Calculated properties

Crystal & Space group & Case & experiment & Theory & Remark & Result \\
\hline
As3 Ta1 W1 & C2/m & - & - & PET-MAD-S 1.6 (machine-learned potential) & - & atomic volume 18.3 Å³/atom \\
In1 O4 W1 & C2/m & - & - & SOGGA & - & E$_f$ -1.87 eV/atom \\
Al1 Cu5 P1 & P4/mmm & neutral Al vacancy (V$_{\mathrm{Al}}$), 28-atom cell, from the pure elements & - & SevenNet-0 (machine-learned potential) & doubtful: it relaxed to a cell whose proportions differ from the given one's by over 8% & formation enthalpy 1.84 eV \\
Cl6 Fr2 Ni1 & Fm$\bar{3}$m & neutral Cl antisite on the Ni site (Cl$_{\mathrm{Ni}}$), 36-atom cell, from the pure elements & - & DFT-HSE06 & doubtful: it includes the strain energy of another functional's geometry & formation enthalpy 6.97 eV \\
Al1 Hf1 Pt1 & P$\bar{6}$2m & - & - & PBEsol+SOC & - & E$_f$ -1.03 eV/atom \\
Hf2Ta3VC6 & C2/m & - & - & HSE12s & - & density of states within about 0.4 eV of the Fermi energy 0.237 states/eV per atom \\
Fe2 Ni5 Pd1 & I4/mmm & - & - & DFT-PBEsol & - & theoretical energy band gap 0.00 eV \\
Br3 Li1 Sn1 & Cmc2$_1$ & two-dimensional crystal, 1 layer & - & HSE12 & - & electron affinity 3.28 eV \\
Ag1 Cu2 & Fd$\bar{3}$m & neutral Ag antisite on the Cu site (Ag$_{\mathrm{Cu}}$), 48-atom cell & - & r²SCAN+SOC & - & density of states within about 0.4 eV of the Fermi energy 0.276 states/eV per atom \\
As1 In4 P2 Sb1 & P3m1 & (11$\bar{2}$0) surface, 10.7 Å film & - & DFT-HSE06 & - & electron affinity 3.82 eV \\
As4 Cu4 Sr3 & P$\bar{3}$m1 & neutral Cu vacancy (V$_{\mathrm{Cu}}$) (3-fold site), 33-atom cell & - & DFT-PBEsol & - & density of states within about 0.4 eV of the Fermi energy 0.418 states/eV per atom \\
Pd6 Sb4 Y1 & P$\bar{6}$m2 & neutral Sb vacancy (V$_{\mathrm{Sb}}$) (6-fold site), 33-atom cell & - & r²SCAN+D3(BJ) & - & density of states within about 0.4 eV of the Fermi energy 0.458 states/eV per atom \\
barium hafnium sulfide & R$\bar{3}$c & - & - & DFT-PBEsol & - & atomic volume 23.9 Å³/atom \\
MnFe2Al3 & - & (101) film, about 8 Å thick ({310} on the underlying cubic axes), with Ga for the outermost Al & - & AM05 & - & magnetization M 0.75 μB/atom \\
Ni1 Ru2 Si2 & Pmma & - & - & DFT-PBEsol & - & atomic volume 13.5 Å³/atom \\
Y3PtAu2In3 & P-62m & - & - & MACE-MPA-0 (machine-learned potential) & - & E$_f$ -0.85 eV/atom \\
zirconium diselenide & P6$_3$/mmc & Sb-for-Se substitution (Sb$_{\mathrm{Se}}$) (site 2 of 2), 1 in 24 & - & GFN1-xTB (tight binding) & doubtful: it relaxed to a cell whose proportions differ from the given one's by over 8% & theoretical highest occupied to lowest unoccupied eigenvalue gap 0.000 eV \\
AgBiF4 & I41md & (100) surface, 11.5 Å film & - & DFT (LDA) & doubtful: it includes the strain energy of another functional's geometry & γ$_{surf}$ 0.52 J/m^2 \\
Al1 Ga3 Hg2 Se4 & Cm & - & - & AK13 & - & average electron effective mass 0.54 m0 \\
Fe4 Ni1 Pt4 & I4/mmm & - & - & DFT-r2SCAN & - & density of states within about 0.2 eV of the Fermi energy 0.838 states/eV per atom; DOS spin polarization near E$_F$ -65.46 %; largest local magnetic moment (spin contribution) 3.129 μB \\
Mg2RhAl3 & P63/mmc & neutral Al-on-Rh antisite, 36-atom cell & - & DFT-r2SCAN & - & density of states within about 0.4 eV of the Fermi energy 0.315 states/eV per atom \\
Rh2 Zn1 & I4/mmm & - & - & PET-OMAD-S (machine-learned potential) & without LO-TO splitting & top zone-centre optical mode 228 cm-1 \\
Pt3Ag5 & P4/mmm & Mg substituting for Ag (site 2 of 3), 1 in 20 & - & DFT-r2SCAN & - & ΔE$_{sub}$ -1.32 eV \\
Ag12 Au3 In1 & Im$\bar{3}$m & - & - & DFT-PBEsol & - & theoretical energy band gap 0.00 eV \\
Mg3Y3AuCu2 & P-62m & (10-10) surface, 12.8 Å film & - & DFT-PBEsol & - & workfunction 3.17 eV \\
Cd5 S1 Se4 & I$\bar{4}$m2 & (100) surface, 6.4 Å film & - & DFT-r2SCAN & - & γ$_{surf}$ 0.41 J/m^2 \\
Nb1 Ni3 & Pmmn & - & volume = 12.32 Å³/atom (diffraction) & DFT-r2SCAN & - & atomic volume 12.0 Å³/atom \\
Ag2 P4 Sr3 Zn2 & P$\bar{3}$m1 & Sb-for-P substitution (Sb$_{\mathrm{P}}$) (3-fold site), 1 in 12 & - & vdW-DF2 & doubtful: it includes the strain energy of another functional's geometry & ΔE$_{sub}$ 0.67 eV \\
ScPdGa5 & P4/mmm & neutral Pd vacancy, 28-atom cell, from the pure elements & - & DFT-HSE06 & doubtful: it includes the strain energy of another functional's geometry & formation enthalpy 2.03 eV \\
Al4 Au1 Pd1 & P4/mmm & - & - & DFT (LDA) & - & theoretical energy band gap 0.00 eV \\
Hf1 Pt1 Sr1 & P4/nmm & - & - & SevenNet-0 (machine-learned potential) & doubtful: it relaxed to a cell whose proportions differ from the given one's by over 8% & lowest ω$_{opt}$(Γ) (< 0 if imaginary) 46.11 cm-1 \\
Ga1 In7 S3 Se5 & - & Ge-for-In substitution (Ge$_{\mathrm{In}}$) (site 1 of 7) in a sheet, 1 in 14 & - & DFT-r2SCAN & - & a-axis lattice constant 3.952 Å; cell length b 13.61 Å; z$_{max}$ − z$_{min}$ of the atomic positions 5.449 Å; average distance from the dopant site to its 4 nearest neighbors 2.538 Å; relative change in area per atom -0.125 % \\